Calculations on La5ScO9 (R3) with HSE06 hybrid DFT yield a theoretical minimum vertical band gap of 5.453 eV.
Calculations on an ultrathin sheet of Sb<sub>2</sub>Te<sub>2</sub>Se with HSE06 hybrid DFT yield a theoretical minimum vertical band gap of 1.357 eV.
Calculations on Ba<sub>2</sub>S<sub>3</sub> (I4<sub>1</sub>md) (uniaxial [001] strain of +3%) with HSE06@PBE yield a theoretical minimum vertical band gap of 2.568 eV.
Calculations on KLiS<sub>2</sub> (P3m1) with DFT (PBEsol) yield a theoretical minimum vertical band gap of 1.370 eV.
Calculations on Sn3SiO8 (Cmmm) (at 15 GPa) with DFT (PBE) yield a theoretical minimum vertical band gap of 1.808 eV.
Calculations on cubic PbTiO3 (Pm-3m) with HSE06 hybrid DFT yield a theoretical minimum vertical band gap of 2.716 eV.
With PBEsol0, we obtain for Cs<sub>2</sub>IBr (Fm-3m) (under biaxial strain of -1.6% in the (001) plane) a theoretical minimum vertical band gap of 5.885 eV.
Calculations on InGa<sub>2</sub>P<sub>3</sub> (P3m1) (under an applied pressure of 8 GPa) with HSE06@PBE yield a theoretical minimum vertical band gap of 2.100 eV.
With HSE06@PBE, we obtain for germanium oxide (P-3m1) a theoretical minimum vertical band gap of 4.804 eV. In experiments on GeO2 (rutile, P42/mnm), the band gap is 4.68 eV (10 K, optical absorption).
Calculations on GeSiO<sub>4</sub> (C2) with WC yield a theoretical minimum vertical band gap of 4.362 eV.
Calculations on Rb<sub>4</sub>TiPtBr<sub>12</sub> (P-3m1) (under biaxial strain of +1.6% in the (0001) plane) with HSE06 hybrid DFT yield a theoretical minimum vertical band gap of 2.515 eV.
With HSE06@PBE, we obtain for InAl2P3 (Pmm2) a theoretical minimum vertical band gap of 2.246 eV.
Calculations on gallium mononitride (under biaxial strain of +3% in the (0001) plane) with GLLB-SC yield a theoretical minimum vertical band gap of 2.381 eV. In the lab, unstrained GaN (wurtzite, P63mc) shows a band gap of 3.4 eV (optical).
Calculations on lanthanum scandium oxide (P3m1) with HSE06 hybrid DFT yield a theoretical minimum vertical band gap of 5.213 eV. As measured, LaScO3 (Pnma) has a band gap of 6.0 eV (onset of optical conductivity).
With HSE06@PBE, we obtain for Ga<sub>3</sub>P<sub>2</sub>As (P3m1) a theoretical minimum vertical band gap of 2.067 eV.
Calculations on rutile ZnF2 (P42/mnm) with PBE0@PBE yield a theoretical minimum vertical band gap of 6.879 eV. In the lab, ZnF2 (P42/mnm) shows a band gap of 7.0 eV.